| compound | symmetry | method | remark | bulk modulus [GPa] | experiment |
|---|---|---|---|---|---|
| Au5InS4 | P-1 | PET-OMat-S (machine-learned potential) | - | 33 | - |
| SeOF2 | P21/m | HSE06+D3 | - | 10 | - |
| IBrCl2 | P-1, no. 2 | vdW-DF-C09 | - | 18 | - |
| TiCo5 | F-43m | DFT (PBEsol) | doubtful | 210 | - |
| TaMo | C2/m, no. 12 | hybrid DFT (HSE06) | - | 243 | - |
| Co5Mo3 | P4/mmm, no. 123 | SevenNet-l3i5 (machine-learned potential) | not the ground state; doubtful: it relaxed to a cell whose proportions differ from the given one's by over 8% | 258 | - |
| Zr4Co | Ibam, no. 72 | EAM (force field) | - | 111 | - |
| Pb5Sn3 | P4/mmm, no. 123 | DFT (PBEsol) | - | 51 | - |
| IrNi6Ag | P4/mmm, no. 123 | SevenNet-0 (machine-learned potential) | - | 191 | - |
| Pd2AuSn | P4/mmm, no. 123 | DFT (PBEsol) | - | 161 | - |
| C5H8Cl8Nb2O5 | P21/c | r2SCAN+D3(BJ) | - | 10 | - |
| La3Sb2Te | P-3m1, no. 164 | DFT (PBEsol) | - | 59 | - |
| YbAg2P2 | P-3m1 | DFT (r2SCAN) | - | 83 | - |
| TaWGe | P-62m, no. 189 | PET-OMat-S (machine-learned potential) | - | 222 | - |
| CaInCl6 | Fm-3m | DFT (r2SCAN) | - | 28 | - |
| Ag2Te | Cmcm | DFT (r2SCAN) | doubtful | 29 | Ag2Te (monoclinic beta-Ag2Te, P21/c): bulk modulus = 66.48 GPa (powder, 300 K, high-pressure XRD) |